DFT results

compound & symmetry & system & method & remark & result & measured \\
\hline
HgNa$_{2}$I$_{4}$ & I$\bar{4}$ & +2% biaxial strain parallel to (001), zero out-of-plane strain & HSE06@PBE & - & calculated E$_{g}$ 3.23 eV & - \\
SnCuO$_{2}$ & P4/nmm & - & PBE+D3(BJ) & - & lowest q = 0 optical phonon frequency ν$_{opt}$ (minus sign if imaginary) 26.99 cm^-1 & - \\
NiCoFe$_{6}$ & Amm2 & -0.5% isotropic strain within the (001) plane & EAM (force field) & - & energy relative to the unstrained structure 0.603 meV/atom; mean in-plane stress (negative in compression) -1.683 GPa & - \\
Ag2In2Bi & Cm & - & PBEsol & - & ⟨d⟩ from the Bi site to its 11 NNs 3.196 angstrom & - \\
WSSe & P-6m2 & - & r²SCAN & - & calculated E$_{g}$ 0.92 eV & WSSe (P3m1): optical gap 1.84 eV (film, 1 layer, photoluminescence band centre) \\
β-Si$_{3}$N$_{4}$ & - & P = 10 GPa & GFN1-xTB (tight binding) & - & volume per atom 10.8 Å^3/atom & Si3N4 (P63/m) at ambient pressure: volume 10.42 Å³/atom (diffraction) \\
PtNiPdFe & P4/mmm & +2.4% isotropic strain within the (001) plane & vdW-DF-cx & - & density of states N(E) averaged over approximately E$_{F}$ ± 0.2 eV 0.920 states/eV per atom; spin polarization P close to the Fermi level -55.65 %; largest on-site spin moment 3.063 Bohr magnetons & - \\
TiS$_{2}$ & P$\bar{3}$m1 & +1.5% biaxial strain parallel to (0001), zero out-of-plane strain & GFN1-xTB (tight binding) & doubtful: it relaxed to a cell whose proportions differ from the given one's by over 8% & calculated E$_{g}$ 0.00 eV & TiS2 (P-3m1): band gap 0.3 eV (give or take 0.1, an indirect gap, at an unstated temperature, by angle-resolved photoemission, on a nearly stoichiometric sample) \\